DFT results

* antiferrodistortive O₃SrTi, neutral O-site vacancy (V_O) (6-fold site), supercell size: 40 atoms: DFT-PBEsol (remark: doubtful) net spin moment of the cell 0.222 μB, largest spin moment on one atom 0.013 μB
* GeSn in No. 186, neutral Ge-on-Sn antisite defect (Ge_Sn), supercell size: 36 atoms: DFT-PBEsol density of states within about 0.4 eV of the Fermi level 0.093 states/eV per atom
* argutite (GeO₂), (100)-oriented surface, 11.2 Å thick film: revPBE (remark: doubtful: it includes the strain energy of another functional's geometry) surface energy 0.58 J/m2
* tetradymite-type Sb₂SeTe₂ in No. 166, sheet, 1-layer-thick film: PBE+D3(BJ) cleavage energy 0.46 J/m2
* Bi₂GeTe₄, As replacing Te (As_Te) (next to 3 Bi) in a sheet, substituted fraction x = 1/16: DFT-PBE calculated widest gap near the Fermi level 0.594 eV, calculated gap between filled and empty levels 0.000 eV
* MgO₂Zn in No. 123: MACE-MPA-0 (machine-learned potential) volume 9.9 Å³/atom
* IrPt₃Si₄ in No. 6, Ni replacing Ir (Ni_Ir), substituted fraction x = 1/4: DFT-PBE substitution energy 0.52 eV
* S₄Tl₃V in No. 217: DFT (LDA) calculated band gap 1.81 eV; vs experiment: band gap 1.76 eV (cubic, photoconductivity)
* TiCu in P4/nmm, neutral Ti-on-Cu antisite, under -1.5% of biaxial strain in the (001) plane, 32-atom cell, Cu-rich: DFT (LDA) formation energy 1.63 eV
* Te-I(0001) slab, 6.0 Å thick film: HSE06@PBE calculated band gap 0.67 eV; vs experiment: bulk Te (P3121): band gap 0.33 eV (298 K)
* AlAsGaN(112̄0) slab in No. 160, 7.0 Å thick film: DFT-PBE electron affinity 3.89 eV
* Al₃In₂Sb₅ in No. 8, neutral Sb-site vacancy (V_Sb) (site 3 of 5), 30-atom supercell, referenced to the pure elements: r²SCAN+D4 (remark: doubtful: it includes the strain energy of another functional's geometry) formation energy 3.93 eV
* Se₂V in No. 164, sheet, 2 layers thick: DFT-PBE work function 4.97 eV; vs experiment: Se2V (P-3m1): work function 5 eV (film, 1 layer, 300 K, synchrotron photoemission)
* NbO₄Y in No. 13, neutral Li at an interstitial site (Liᵢ), 24-atom supercell, referenced to the pure elements: SevenNet-l3i5 (machine-learned potential) formation energy 0.28 eV
* O₂Zr, (100) film, ~8 Å thick, outermost O replaced by Se: DFT-PBEsol electron affinity 4.58 eV
* ClCsITl(110) slab in No. 99, 6.8 Å thick film: DFT-r2SCAN (remark: doubtful: it includes the strain energy of another functional's geometry) surface energy 0.08 J/m2
* HfSSe in P3m1, sheet, 1 layer: DFT (LDA) cleavage energy 0.21 J/m2
* Al₃InO₁₀P₂ in No. 1: DFT-PBEsol energy of mixing from In2PO5 and Al2PO5 in the P-1 structure -117.3 meV/atom
* HfN₂W in No. 187: optB86b-vdW calculated band gap 0.00 eV
* AuCuPdSn₂ in No. 156: PET-OMAD-S (machine-learned potential) elastic constant C44 14.32 GPa, Poisson's ratio (Hill average) 0.418, longitudinal speed of sound in a polycrystal 3.453 km/s, transverse speed of sound in a polycrystal 1.298 km/s, elastic Debye temperature 165.4 K
* MgZnTe2 in R3m, (11-20) surface, 4.4 Å film: PW91 electron affinity 3.06 eV
* NiAs-type NiS(101̄0) slab, 14.9 Å thick film: WC (remark: doubtful: it includes the strain energy of another functional's geometry) surface energy 0.72 J/m2
* Cd₄SSe₃ in No. 215, Br replacing S (Br_S), substituted fraction x = 1/4: LAK calculated widest gap near the Fermi level 1.280 eV, calculated gap between filled and empty levels 0.000 eV
* rammelsbergite (As₂Ni), (010)-oriented surface, 8.6 Å thick film: DFT (LDA) density of states within about 0.2 eV of the Fermi level 0.485 states/eV per atom